Calculated properties

At the strained cells' stresses (r²SCAN+rVV10) level, tricesium bismuthide (Cs₃Bi) [Fm3̄m, cubic] (temperature: 300, bands: hse06, carriers: electrons, doping: 19) shows a longitudinal modulus, as AMSET was given it of 19 GPa.
At the PBEsol level, tantalum(II) oxide (TaO) [Pm3̄m, cubic] shows a volume of 12.3 Å³ per atom. Measurements on TaO (Fm-3m) find a volume of 10.50 Å³/atom (diffraction).